Calculated properties

Formula & Space group & Theory & Result & experiment \\
\hline
ScAgS$_2$ & I-42d, tetragonal & HSE & calculated min. direct gap 3.19 eV; calculated band gap in the presence of spin-orbit coupling 2.77 eV & - \\
BeZnSe$_2$ & I-42d, tetragonal & HSE & calculated min. direct gap 3.58 eV; calculated band gap in the presence of spin-orbit coupling 3.44 eV & - \\
AcBaSiO$_3$N & Pnma, orthorhombic & SCAN & calculated min. direct gap 3.50 eV & - \\
calcium nitride (Ca$_3$N$_2$) & P-1, triclinic & HSE & calculated min. direct gap 1.16 eV & Ca3N2 (α, anti-bixbyite, Ia-3): band gap 1.55 eV \\
wolframite-type gallium tantalate & P2/c, monoclinic & HSE & calculated min. direct gap 5.41 eV; calculated density 8.22 g cm⁻³; formation energy ΔE$_{cp}$ relative to the most competing phases 9 meV atom⁻¹ & - \\
Mo$_2$Bi$_6$O$_{15}$ & P1, triclinic & HSE & calculated min. direct gap 3.56 eV & - \\
W3TeS5 & Pm & HSE & calculated min. direct gap 1.70 eV & - \\
Bi$_2$Sr$_7$O$_{12}$ & R32, rhombohedral & HSE & calculated min. direct gap 3.54 eV; calculated band gap in the presence of spin-orbit coupling 3.38 eV; calculated density 5.93 g cm⁻³; formation energy ΔE$_{cp}$ relative to the most competing phases -1 meV atom⁻¹ & - \\
GeB$_2$O$_4$ & Pbcn, orthorhombic & HSE & calculated min. direct gap 4.30 eV & - \\
AgNaP$_6$O$_{16}$ & P1, triclinic & HSE & calculated min. direct gap 5.04 eV; calculated band gap in the presence of spin-orbit coupling 4.76 eV & - \\
magnesium germanium nitride (MgGeN$_2$) & P-6, hexagonal & r²SCAN & calculated min. direct gap 2.24 eV & MgGeN2 (Pna21): band gap 4.28 eV (film, optical transmittance) \\
Th2N2Te & P42/nmc & HSE & calculated min. direct gap 2.89 eV & - \\
ScLu$_3$O$_6$ & C2/m, monoclinic & r²SCAN & calculated min. direct gap 4.10 eV & - \\
CaGdAlO4 & Cmcm & HSE & calculated min. direct gap 4.93 eV & CaGdAlO4 (I4/mmm): band gap 4.5 eV (single crystal) \\
Fe$_3$Mn$_4$Mg$_4$H$_{22}$ & P-43m, cubic & r²SCAN & calculated min. direct gap 1.99 eV & - \\
CaY5Be4P8ON21 & Cm & HSE & calculated min. direct gap 3.63 eV; calculated band gap in the presence of spin-orbit coupling 3.58 eV & - \\